KCeSiS4 (P21): calculated and measured properties

### Band gap
| source | value | notes |
|---|---|---|
| r2SCAN+rVV10 | 0.95 eV | calculated |
| HSE06 | 3.50 eV | calculated |
| lab | 2.68 eV | powder, diffuse reflectance |

### Density
| source | value | notes |
|---|---|---|
| r2SCAN+rVV10 | 3.16 g/cm³ | calculated |
| lab | 3.176 g/cm³ | monoclinic, single crystal, from X-ray cell |